Simulation summary

As2Ga3P (I-4m2), on the lattice of Al3PAs2 by GGA-PBEsol (remark: doubtful) → ⟨ε∞⟩ 13.67, directionally averaged long-wavelength refractive index 3.697
tin telluride (SnTe) (P6_3/mmc), started as NiAs type by LDA → electronic DOS in a window of about ±0.2 eV centered on the Fermi energy 0.208 states/eV per atom, ⟨vF⟩ 7.089 10⁵ m/s, total energy with respect to the NaCl-type structure 61.18 meV per atom, polycrystalline shear modulus in the Voigt-Reuss-Hill approximation 21.24 GPa, E_VRH 55.13 GPa, Hill-averaged Poisson ratio 0.298; vs lab value: SnTe (Fm-3m): shear modulus = 20.8 GPa (isotropic average of measured elastic constants), Young's modulus = 51.2 GPa (ultrasonic pulse echo), Poisson's ratio = 0.267 (isotropic average of measured elastic constants)
InSn intermetallic (Cmme) by rev-vdW-DF2 → electronic DOS in a window of about ±0.2 eV centered on the Fermi energy 0.485 states/eV per atom, ⟨vF⟩ 10.16 10⁵ m/s
Au8O3S (P-42m), -0.8% biaxial strain in the (001) plane by GGA-PBEsol → length of lattice vector a 4.742 Å, lattice constant c 9.928 Å, ρ 12.31 g/cm^3, mean distance to the closest neighbouring atom 2.057 Å, minimum first-shell distance around S 2.224 Å, longest S–X distance (X = first-shell neighbor) 2.224 Å